## GaIn$_{2}$PAs$_{2}$ (Imm2, No. 44)
PET-OMat-S (machine-learned potential) results
shear modulus (Hill average): 30.34 GPa
Young's modulus (Hill average): 76.84 GPa
highest zone-centre vibration of the computed cell: 305.3 cm⁻¹
energy of mixing from Ga3PAs2 and In3PAs2 in the Imm2 structure: 16.32 meV/atom
Poisson's ratio (Hill average): 0.266
Vickers hardness (empirical estimate): 4.581 GPa

## Cu (Fm-3m), (110) surface, 6.3 Å film
GGA-PBEsol results
calculated band gap: 0.00 eV
experiment: bulk Cu (Fm-3m): band gap = 0 eV (a metal, no gap)

## ordered InGa$_{0.5}$Al$_{0.5}$O$_{3}$ (R3, No. 146), Al-site Si, 1 in 4
GGA-PBE results
lattice constant a: 5.279 Å
lattice constant c: 13.79 Å
mean distance from the doped site to its 6 nearest neighbours: 1.852 Å
change in volume per atom: 0.474 %

## Ga2AlNP2 (Imm2), (100) surface, 3.6 Å film
PW91 results
remark: doubtful: it includes the strain energy of another functional's geometry
surface energy: 0.68 J/m2